With rev-vdW-DF2, we obtain for a sheet of WSSe (C2/m) (2 layers) an energy of cleavage of 0.39 J m-2.
Calculations on neutral interstitial oxygen in silicon carbide (#119) (biaxially strained by +1% in the (001) plane, supercell of 32 atoms, silicon-rich) with SevenNet-0 (machine-learned potential) yield a formation energy of 0.35 eV.
With DFT (PBEsol), we obtain for a (001)-oriented gamma-tin(II) fluoride surface (d_slab = 12.4 Å) an ionization potential of 5.67 eV.
With optB86b-vdW, we obtain for an atomically thin sheet of Mo3Se5Te (#8) (2 monolayers) (remark: doubtful) an ionization potential of 4.95 eV.
Calculations on BiSbCr2O6 (#146) with DFT (PBE) yield an atomic volume of 12.8 Å³/atom.
With rVV10, we obtain for a neutral vacancy on the indium sublattice in InAl3O6 (#146) (40-atom supercell) a calculated largest spacing between adjacent energy levels near the Fermi level of 3.311 eV and a calculated occupied-unoccupied gap of 0.019 eV.
With PBE+D3, we obtain for a (100)-oriented In2GaSb3 surface (#119) (d_slab = 4.6 Å) a calculated lowest direct band-gap energy E_dir of 0.761 eV.
With DFT (PBE), we obtain for NbNiAl2 (#119) a DOS near EF (about ±0.2 eV) of 0.871 states/eV per atom and an average Fermi velocity of 2.972 10⁵ m/s.
Calculations on phosphorus substituting for oxygen (6-fold site) in Li3Fe3TeO8 (#166) (with 6.25% phosphorus) with DFT (PBEsol) yield an a of 6.052 angstrom, a c of 15.10 angstrom, a mean dopant–neighbour distance over the 6 closest atoms of 2.336 angstrom and a relative change in volume per atom of 3.341 %.
With DFT (r2SCAN), we obtain for carbon substituting for germanium (site 1 of 3) in Sn5SiGe6 (#157) (1 of 18 replaced) a calculated occupied-unoccupied gap of 0.000 eV.
With DFT (PBE), we obtain for a (100)-oriented FeTeSe surface (#31) (d_slab = 7.5 Å) (remark: doubtful) a work function φ of 4.82 eV.
With DFT (LDA), we obtain for sapphire (aluminium oxide) an atomic volume of 8.3 Å³/atom. Experiment gives Al2O3 (R-3c) a volume of 8.49 Å³/atom (diffraction).